DFT results

monoclinic BiS2 (space group #12) by r²SCAN shifted to the HSE06 gap with spin–orbit coupling → RI (λ = 589 nm, ⊥ ab plane) 3.34, real part of the refractive index for E ∥ a at 589 nm 3.65, b-axis refractive index at 589 nm 3.79
rhombohedral La3Y (space group #166) by r²SCAN → ΔH_f 0.00 eV per atom
rhombohedral ScHf4C3N2 (space group #166) by r²SCAN → cell volume per atom 12.1 Å³/atom
KTl2Rh3F12 (space group R-3m) by r²SCAN → E above hull 3 meV atom⁻¹, E_coh 3.79 eV per atom, crystallographic density D_x 5.73 g/cm^3, E_form (SOC) -2.002 eV per atom
TiTa3Ga2C2 (space group P3m1) by r²SCAN → cell volume per atom 14.0 Å³/atom
trigonal MnInAlF6 (space group #149) by r²SCAN+U → E above hull 50 meV atom⁻¹, crystallographic density D_x 3.58 g/cm^3
Cr8Ir (space group I4/mmm) by r²SCAN → ρλ product along the least favorable axis 21.2 ×10⁻¹⁶ Ω m²
TlAgMoO4 (space group P21/m) by r²SCAN → electron effective mass 1.20 m₀
rhombohedral Rb3InNp3S8 (space group #166) by r²SCAN+rVV10 → DOS at the Fermi level (SOC included) 0.20 per eV per atom
trigonal Ti8Ga4CN3 (space group #164) by r²SCAN → unscreened Drude plasma energy 3.02 eV, lowest principal unscreened plasma frequency 2.42 eV, lowest plasmon excitation energy 15.84 eV, total solar absorptance of an opaque surface 46 %, VLT (10 nm film) 19 %, energy width ΔE of the hyperbolic window 0.00 eV
moschelite (HgI) (space group I4/mmm) by r²SCAN+rVV10 → cell volume per atom 35.1 Å³/atom [measured: volume 35.39 Å³/atom (diffraction)]
orthorhombic YPd5Si2 (space group #71) by r²SCAN → ΔH_f -0.80 eV per atom
tetragonal Sr4Ag3Bi8 (space group #115) by r²SCAN+rVV10 → unscreened plasma frequency 4.05 eV, root-mean-square Fermi velocity 5.53 ×10⁵ m/s, ρ_0λ product 19.1 ×10⁻¹⁶ Ω m², lowest plasma frequency ω_p 2.08 eV, ω_p,max 4.74 eV, figure of merit ρλ along the optimal transport axis 14.7 ×10⁻¹⁶ Ω m²
hexagonal NaBaNiH3 (space group #194) by r²SCAN → electron effective mass 0.49 m₀
rhombohedral ordered Mg0.25Zn1.75Ga3 (space group #148) by r²SCAN → absorption cross section per unit volume of a small sphere in water from 400 to 700 nm 4.7 μm²/μm³, absorption cross section per unit volume of a small sphere in water from 700 to 1350 nm 1.3 μm²/μm³
monoclinic Ca3Tm2UN6 (space group #12) by r²SCAN → m_e* (⊥ ab) 3.3 m₀, m_e*[010] 3.8 m₀, conduction-band effective mass along a 7.8 m₀
Zr2Co3Ga (space group P63/mmc) by r²SCAN → occupation n_4d per Zr atom 3.2, occupied Zr 4d band center relative to the Fermi level -2.33 eV, occupation n_3d per Co atom 7.7, occupied Co 3d band center relative to the Fermi level -2.64 eV, occupation n_4s per Ga atom 1.2, occupied Ga 4s band center relative to the Fermi level -7.38 eV
orthorhombic Ca3La2Ag9 (space group #21) by r²SCAN → ΔH_f -0.20 eV per atom
orthorhombic La6GeSe4 (space group #63) by r²SCAN+rVV10 → ΔH_f -1.82 eV per atom
hexagonal Sc4InSnN2 (space group #187) by r²SCAN → energy width ΔE of the hyperbolic window 0.00 eV, average interband dielectric loss factor ε″ over the 800–2500 nm band 28
Ir5Pd (space group Cmmm) by r²SCAN → ρλ product along the least favorable axis 7.09 ×10⁻¹⁶ Ω m²
orthorhombic Ac2PaN4 (space group #55) by r²SCAN → net spin moment 0.11 μ_B/atom
triclinic C10H9F2N3O (space group #2) by r²SCAN+rVV10 → occupation n_2p per N atom 3.2, VBM-referenced center of mass of the occupied N 2p partial DOS -5.46 eV, occupation n_2p per F atom 5.2, VBM-referenced center of mass of the occupied F 2p partial DOS -6.23 eV
trigonal Rb3YSb2O6 (space group #164) by r²SCAN → ΔH_f -2.16 eV per atom